When LaScSi2O4N2 [C2/c] (temperature: 300) is calculated with Boltzmann equation in PET-MAD, on a structure that the potential relaxed and DFT didn't, the coherence (tunnelling) conductivity normalised to total κ_L at 300 K (BTE, MLIP force constants) is 6.43 %, the Γ_4ph/Γ_total of heat-carrying modes (300 K, BTE, ML potential) is 3.4 %, the phonon mean free path at 50% cumulative lattice thermal conductivity at 300 K (BTE, machine-learning potential) is 40.1 nm, the κ_lat (a axis, 300 K, MLIP-BTE) is 6.30 W/m-K, the phononic thermal conductivity κ_ph parallel to the crystallographic b axis at 300 K from the BTE with a machine learning potential (MLP) is 6.08 W/m-K and the κ_L,c(300 K) from MLIP + phonon BTE is 8.56 W/m-K. When ScHfTiN3 [Imm2] (spin-orbit: if heavy) is calculated with Ziman's formula (on r2SCAN's electron-phonon coupling, with PBEsol's spin-orbit correction), the temperature coefficient of the phonon-limited resistivity at 300 K (r2SCAN, with any spin-orbit correction) is 0.438 % per K. We ran HSE06 on As2 Ge2 Mo1 W1 [Cm, no. 8] (temperature: 300) and found that its relative contribution of four-phonon processes to the scattering of heat-carrying modes at 300 K, from the Boltzmann transport equation with HSE06 is 2.7 %, its κ-weighted median phonon MFP (HSE06, BTE, 300 K) is 82.7 nm and its increase in lattice thermal conductivity on isotopic purification at 300 K (HSE06) is 7.9 %. We ran HSE06 with spin-orbit coupling where it matters, over all directions on Al1 C1 O1 Sc1 [P3̄m1, no. 164] and found that its electron effective mass m* is 0.65 m0. When Ca2 Cu1 Y1 [Cmcm, no. 63] is calculated with r²SCAN, the volume per atom is 32.4 A^3/atom. We ran r²SCAN on Ir1 Os2 Zr6 [I4/mmm, no. 139] and found that its volume per atom is 19.2 A^3/atom. We ran PBEsol on B4 Mg1 Nb1 [P6/mmm, no. 191] and found that its volume per atom is 9.3 A^3/atom. When Ba2 Mg1 S3 Sr1 Te2 [P2₁/m, no. 11] is calculated with r2SCAN+rVV10, the volume per atom is 28.7 A^3/atom. When the (011̄2) surface plane of F3 N1 [P3̄, no. 147] is calculated with r2SCAN+rVV10, the E_surf is 0.07 J m-2. When Be1 Pt4 S5 [P4₂/m, no. 84] is calculated with HSE06, the theoretical E_g^dir is 2.21 eV. We ran HSE06+D3 on Ge2Sb2TeSe4 [P-3m1] and found that its ΔE_f is -0.21 eV per atom. When the (001) surface plane of Ga2 Mg6 N1 [P4/mmm, no. 123] is calculated with r²SCAN, the E_surf is 0.92 J m-2. When Cs1 Cu1 Hf1 Te3 [P2₁/m, no. 11] is calculated with r2SCAN+rVV10, the ΔE_f is -0.93 eV per atom. When FeAl4N5 [I-4] is calculated with r²SCAN, the volume per atom is 10.7 A^3/atom. We ran r²SCAN on the (010) surface plane of orthorhombic Bi₂SiO₅ [Cmc2₁, no. 36] and found that its E_surf is 0.69 J m-2. When Mg3 Mo1 O6 [R3, no. 146] is calculated with strained cells' levels (r2SCAN, without spin-orbit coupling), the deformation potential Ξ of the conduction band is 0.9 eV. Measurements on SiO2 (P3221) find a volume of 12.54 Å³/atom (diffraction). We ran r²SCAN on alpha-quartz SiO₂ and found that its volume per atom is 12.7 A^3/atom. When LiBaMgInTe3 [R3m] is calculated with r2SCAN+rVV10, the ΔE_f is -1.14 eV per atom. Experiment gives BN (P63/mmc) a bulk modulus of 27.4 GPa (hexagonal layered, AA' stacking, 300 K, high-pressure powder XRD in diamond anvil cell). We ran r2SCAN+rVV10 on h-BN [P63/mmc] and found that its compression modulus is 145 GPa. We ran r2SCAN+rVV10 on V2Mo3O14 [P3] and found that its ΔE_f is -2.18 eV per atom. We ran r²SCAN on Au1 Mg1 Sb1 [P6₃mc, no. 186] and found that its net spin moment is 0.00 Bohr magnetons per atom. When Dy2 O2 Se1 [P3̄m1, no. 164] (temperature: 300) is calculated with Boltzmann equation in r2SCAN, the average κ_L at 300 K (BTE, r2SCAN) is 15.23 W/m-K, the κ_ph anisotropy ratio (max/min, 300 K, r2SCAN-BTE) is 1.65, the mean relative phonon linewidth at 300 K (BTE, r2SCAN) is 1.00 % and the Wigner coherence term as a fraction of the total lattice thermal conductivity at 300 K (r2SCAN, Boltzmann transport) is 1.00 %. When Ca1 Ge3 Se4 [R3, no. 146] is calculated with B3LYP, the theoretical E_gap is 2.41 eV. When Mg1 P8 Si4 Zn3 [P4̄, no. 81] is calculated with r2SCAN+rVV10, the net spin moment is 0.00 Bohr magnetons per atom.